Simulation summary

Cs2PbCl2At2 [I4/mmm] by LDA → elastic constant C13 6.32 GPa, elastic constant C33 34.56 GPa, elastic constant C44 0.92 GPa, Poisson's ratio (Hill average) 0.367
AgZnSbO4 [I-4] by r2SCAN (remark: doubtful: two programs disagree under PBEsol) → calculated band gap 0.8 eV
AlCoB [P4/nmm] by PBEsol → lowest optical phonon at the zone centre (negative if imaginary) 206.6 cm⁻¹
CdZn4SSe4 [I-4m2] by LDA → hole mass (harmonic mean over directions) 0.220 m_e
Li7TaO6 [R3] by HISS → calculated band gap 7.0 eV
InAlF<sub>4</sub> [C2/c] by PET-MAD-S 1.6 (machine-learned potential) → volume 13 Å³ per atom
MoZr<sub>4</sub> [I4/m] by PBEsol → lowest optical phonon at the zone centre (negative if imaginary) 82.56 cm⁻¹, resistivity from phonons at 300 K (in the basal plane) 60.53 μΩ cm, resistivity from phonons at 300 K (along c) 48.34 μΩ cm, electron-phonon coupling constant λ 1.065, electrons' mean free path at 300 K 1.826 nm
Ti<sub>4</sub>Hf<sub>2</sub>CN<sub>5</sub> [P3m1] by PBEsol → bulk modulus 282 GPa
InSc<sub>2</sub>N<sub>3</sub> [P-3m1], uniaxial ε_[0001] = +1%, ε<sub>⊥</sub> = 0 by LDA → energy relative to the unstrained cell 1.223 meV/atom, uniaxial stress, positive in tension 4.014 GPa
AgGeNO [Pmc2<sub>1</sub>] by PBEsol → bulk modulus 71 GPa
Sn<sub>2</sub>CdBeAs<sub>4</sub> [I-4] by HSE06 → calculated smallest direct gap 0.797 eV, hole mass (harmonic mean over directions) 0.125 m_e
CoHfSrAs<sub>2</sub> [I-4m2] by PBEsol → bulk modulus 71 GPa
Mo<sub>2</sub>NbTa<sub>3</sub>C<sub>6</sub> [P3m1] by HSE06 → density of states within about 0.4 eV of the Fermi level 0.322 states/eV per atom
CoFeTa<sub>4</sub> [I422] by SevenNet-0 (machine-learned potential) → shear modulus (Hill average) 44.52 GPa, Young's modulus (Hill average) 125.4 GPa, elastic constant C11 275.7 GPa, elastic constant C12 207.5 GPa, elastic constant C13 194.7 GPa, elastic constant C33 311.7 GPa
Ti2Rh2AsP [P-4m2] by optB88-vdW (remark: doubtful) → electron effective mass 0.62 electron masses
Ti2MoC2Si [P63mc] by PBEsol → formation energy -0.7 eV per atom
AlIr<sub>2</sub>ZrCa [I-4m2] by WC → density of states within about 0.2 eV of the Fermi level 0.503 states/eV per atom
Ga<sub>2</sub>InN<sub>3</sub> [P3m1] by r2SCAN → formation energy -0.4 eV per atom
Zn<sub>4</sub>S<sub>2</sub>SeTe [Pm] by PBEsol → transverse speed of sound in a polycrystal 2.401 km/s, elastic Debye temperature 285.3 K
GaSc<sub>2</sub>YN<sub>4</sub> [Pmmm] by PBEsol (remark: without LO-TO splitting) → highest zone-center phonon 607 cm⁻¹
AlB2-type ScB<sub>2</sub> [P6/mmm], +1.6% (0001) biaxial strain, out-of-plane dimension fixed by HSE06 → calculated band gap 0.0 eV; vs experiment: unstrained ScB2 (P6/mmm): band gap 0 eV (a metal, no gap)
Bi<sub>2</sub>S<sub>2</sub>Se [Immm] by PBEsol → bulk modulus 40 GPa
PtMnF<sub>6</sub> [R-3] by HISS → largest spin moment on one atom 4.474 μB
GaB<sub>3</sub>As<sub>3</sub>Sb [P3m1] by r2SCAN (remark: without LO-TO splitting) → highest zone-center phonon 663 cm⁻¹
ScHfV2P2 [I4mm] by PBEsol (remark: without LO-TO splitting) → highest zone-center phonon 382 cm⁻¹
CuAu-ordered InCuS<sub>2</sub>, biaxially strained by -1% in the (001) plane by r2SCAN → volume 21 Å³ per atom; vs experiment: unstrained InCuS2 (I-42d): volume 21.04 Å³/atom (diffraction)
Sn<sub>3</sub>CoHf<sub>2</sub> [Cmmm] by PBEsol → formation energy -0.1 eV per atom
Sr4SbPBr2 [I-4m2], at 1 GPa by PBEsol → volume 32 Å³ per atom
zinc-blende BeS by r2SCAN → volume 14 Å³ per atom
Si<sub>5</sub>CGe<sub>4</sub> [I-4m2] by HSE06 → bulk modulus 99 GPa
C15 ZrCr2 [Fd-3m] by r2SCAN (remark: without LO-TO splitting) → highest zone-center phonon 330 cm⁻¹
Cu<sub>2</sub>Mg<sub>2</sub>Ba [I4/mmm] by HSE06 → lowest optical phonon at the zone centre (negative if imaginary) 87.51 cm⁻¹